crystal & space group & case & theory & result & observed \\
\hline
Cs₃KRb₂O₆ & Imm2 & biaxial ε∥ = -1.2%, (001) plane & HSE06 & lattice constant a 6.226 Å; lattice constant b 12.57 Å; lattice constant c 7.355 Å; density 4.066 g/cm³; mean distance to the nearest neighbour 2.164 Å; shortest distance from Rb to its first shell of neighbours 2.809 Å & - \\
LaV2O6 & C2/m & -1.5% biaxial strain in the (010) plane & PBEsol & lattice constant a 10.57 Å; lattice constant b 3.825 Å; lattice constant c 6.783 Å; density 4.220 g/cm³; mean distance to the nearest neighbour 1.808 Å; shortest distance from V to its first shell of neighbours 1.641 Å & - \\
aluminium telluride & I4₁md & - & HSE06 & lattice constant a 7.735 Å; lattice constant c 11.98 Å; density 4.049 g/cm³; mean distance to the nearest neighbour 2.601 Å; shortest distance from Al to its first shell of neighbours 2.576 Å; longest distance from Al to its first shell of neighbours 2.672 Å & Al2Te3 (defect wurtzite): density 4.5 g/cm³ \\
In₂ZrCl₆ & P3̄1m & - & r2SCAN+rVV10 & lattice constant a 7.522 Å; lattice constant c 5.801 Å; density 3.116 g/cm³; mean distance to the nearest neighbour 2.621 Å; shortest distance from Zr to its first shell of neighbours 2.481 Å; longest distance from Zr to its first shell of neighbours 2.481 Å & - \\
TiNb₆In & Amm2 & under 6 GPa & r2SCAN & lattice constant a 3.336 Å; lattice constant b 9.187 Å; lattice constant c 9.201 Å; density 8.481 g/cm³; mean distance to the nearest neighbour 2.789 Å; shortest distance from Ti to its first shell of neighbours 2.736 Å & - \\
zirconium trisulphide & P2₁/m & uniaxial [001] strain of -1.5% & HSE06+D3 & lattice constant a 5.128 Å; lattice constant b 3.624 Å; lattice constant c 9.025 Å; density 3.735 g/cm³; mean distance to the nearest neighbour 2.320 Å; shortest distance from Zr to its first shell of neighbours 2.593 Å & ZrS3 (P21/m): a = 5.124, b = 3.624, c = 8.98 Å (diffraction, on the paper's own axes); unstrained ZrS3 (monoclinic, P21/m): density 3.66 g/cm³ (298 K) \\
perovskite lutetium nickelate & Pnma & - & r2SCAN & lattice constant a 5.490 Å; lattice constant b 7.298 Å; lattice constant c 5.085 Å; density 9.182 g/cm³; mean distance to the nearest neighbour 1.978 Å; shortest distance from Ni to its first shell of neighbours 1.919 Å & - \\
In₃Te & Imm2 & - & r2SCAN & lattice constant a 4.405 Å; lattice constant b 11.57 Å; lattice constant c 4.659 Å; density 6.602 g/cm³; mean distance to the nearest neighbour 3.058 Å & - \\
rocksaline MgWN₂ & - & biaxial ε∥ = +2%, (0001) plane & HSE06 & lattice constant a 2.958 Å; lattice constant c 10.48 Å; density 9.883 g/cm³; mean distance to the nearest neighbour 2.143 Å; shortest distance from Mg to its first shell of neighbours 2.170 Å; longest distance from Mg to its first shell of neighbours 2.170 Å & unstrained MgWN2 (P63/mmc): a = 2.911, c = 10.586 Å (laboratory powder XRD) \\
Cd₂Hg₂Zn₄SeS₇ & Pm & - & r2SCAN & lattice constant a 6.932 Å; lattice constant b 4.003 Å; lattice constant c 13.43 Å; density 5.387 g/cm³; mean distance to the nearest neighbour 2.393 Å; β of the conventional cell 99.90 ° & - \\
Sc₂GaF₉ & P3̄m1 & uniaxial [0001] strain of -2.4% & HSE06 & lattice constant a 5.644 Å; lattice constant c 6.694 Å; density 2.974 g/cm³; mean distance to the nearest neighbour 1.941 Å; shortest distance from Sc to its first shell of neighbours 2.008 Å; longest distance from Sc to its first shell of neighbours 2.023 Å & - \\
In₅AlAs₆ & Pm & - & HSE06 & lattice constant a 7.384 Å; lattice constant b 4.262 Å; lattice constant c 10.44 Å; density 5.308 g/cm³; mean distance to the nearest neighbour 2.577 Å; β of the conventional cell 89.97 ° & - \\